Crystal & Symmetry & System & Theory & Remark & Result & experiment \\
\hline
potassium scandium hafnium oxide KScHf$_2$O$_6$ & Amm2, orthorhombic & - & DFT (PBE) & - & reciprocal of the direction-averaged inverse hole effective mass 1.825 m₀ & - \\
Al$_2$Zn$_3$Ge$_3$N$_8$ & Pm, monoclinic & -0.8% uniaxial strain parallel to [100] & DFT (PBEsol) & - & length of lattice vector a 5.525 Å; cell parameter along the b axis 3.177 Å; lattice parameter c 10.43 Å; crystallographic density D$_x$ 5.260 g/cm^3; average nearest-neighbor distance 1.852 Å; minimum first-shell distance around Ge 1.766 Å & - \\
Co & Im$\bar{3}$m, cubic & - & DFT (PBEsol) & - & average DOS within approximately ±0.2 eV of the Fermi level 1.474 states/eV per atom; average electron speed at the Fermi level 3.233 10⁵ m/s; degree of spin polarisation around E$_F$ -79.92 %; maximum spin magnetic moment on a single atom 1.798 Bohr magnetons & Co (Im-3m): ordered moment = 1.7 μB (film, for Co) \\
ordered PbHf$_{0.5}$Ti$_{0.5}$O$_3$ & P4/mmm, tetragonal & - & DFT (PBE) & - & volume 13.4 Å3/atom & - \\
sodium lutetium oxide NaLuO$_2$ & I4$_1$/amd, tetragonal & - & RPBE & - & lowest ω$_{opt}$(Γ) (< 0 if imaginary) -65.04 cm-1 & - \\
barium titanium lead oxide Ba$_2$TiPbO$_6$ & Amm2, orthorhombic & - & r2SCAN meta-GGA & - & effective mass of electrons 0.46 m₀ & - \\
face-centered cubic Ta & - & - & DFT (PBE) & doubtful: the cell is unstable against strain in DFT & elastic constant C$_{11}$ 100.7 GPa; elastic constant C$_{12}$ 223.4 GPa; elastic constant C$_{44}$ 55.83 GPa & - \\
tetragonal RuSrO$_3$ & I4/mcm, tetragonal & +1% biaxial strain parallel to (001) & vdW-DF-C09 & - & magnetic moment per atom 0.29 μB per atom & unstrained RuSrO3 (perovskite): saturation moment per atom = 0.32 μB (approximate, ground state) \\
magnesium zinc oxide MgZn$_5$O$_6$ & Cm, monoclinic & - & SevenNet-0 (machine-learned potential) & - & bulk modulus 131 GPa & - \\
terbium bismuth oxide Tb$_2$BiO$_2$ & I4/mmm, tetragonal & (100) plane strained biaxially by +3%, remaining dimensions unchanged & WC & - & magnetic moment per atom 2.37 μB per atom & - \\
ordered MoSe$_{1.5}$Te$_{0.5}$ & Pmm2, orthorhombic & -1.5% biaxial strain parallel to (010) & PBE+D3(BJ) & - & volume 20.4 Å3/atom & - \\
moschelite (HgI) & I4/mmm & +0.75% uniaxial strain along [100] & HSE06@PBE & - & computed lowest direct band-gap energy E$_{dir}$ 2.602 eV & - \\
InNb$_2$C MAX phase & - & - & PW91 & - & volume 16.0 Å3/atom & - \\
ordered In$_{0.5}$Ga$_{0.5}$As$_{0.5}$Sb$_{0.5}$ & Pmm2, orthorhombic & - & TPSS & - & computed bandgap 0.00 eV & - \\
niobium molybdenum vanadium oxide Nb$_2$MoVO$_8$ & Cmm2, orthorhombic & - & DFT (PBEsol) & not the ground state & formation energy -2.43 eV/atom & - \\
ordered W$_{0.5}$Mo$_{0.5}$Co$_3$ & P$\bar{6}$m2, hexagonal & +1% uniaxial strain parallel to [11$\bar{2}$0] & vdW-DF2 & - & magnetic moment per atom 0.23 μB per atom & - \\
strontium molybdenum chromium oxide Sr$_2$MoCrO$_6$ & P4/mmm, tetragonal & - & PET-OMat-S (machine-learned potential) & not the ground state & volume 12.7 Å3/atom & - \\
AgSrSH & P4/nmm, tetragonal & in the unit cell of SrAgSF & BLYP & - & reciprocal of the direction-averaged inverse hole effective mass 0.957 m₀ & - \\
Co-Pd compound Co$_5$Pd & Amm2, orthorhombic & +3% biaxial strain parallel to (001) & DFT (PBEsol) & - & longest Co bond length in the first coordination shell 2.675 Å; ε$_⊥$ (normal to the (001) plane) -2.248 % & - \\
ordered In$_{0.5}$Al$_{0.5}$P$_{0.5}$As$_{0.5}$ & Pmm2, orthorhombic & - & DFT (PBEsol) & - & length of lattice vector a 4.078 Å; cell parameter along the b axis 4.087 Å; lattice parameter c 17.29 Å; crystallographic density D$_x$ 4.282 g/cm^3; average nearest-neighbor distance 2.485 Å; minimum first-shell distance around P 2.400 Å & - \\
CdI2-type NiTe$_2$ & - & - & optB88-vdW & - & lowest ω$_{opt}$(Γ) (< 0 if imaginary) 93.82 cm-1 & - \\
ordered Si$_{0.875}$Ge$_{0.125}$ & P$\bar{4}$3m, cubic & - & PET-MAD-S 1.6 (machine-learned potential) & - & bulk modulus 85 GPa & - \\
titanium niobium tantalum oxide TiNb$_2$TaO$_8$ & Pm, monoclinic & - & SevenNet-0 (machine-learned potential) & - & bulk modulus 184 GPa & - \\
In2Ga2P3As & Pm & - & PBE+D3 & - & effective mass of electrons 0.07 m₀ & - \\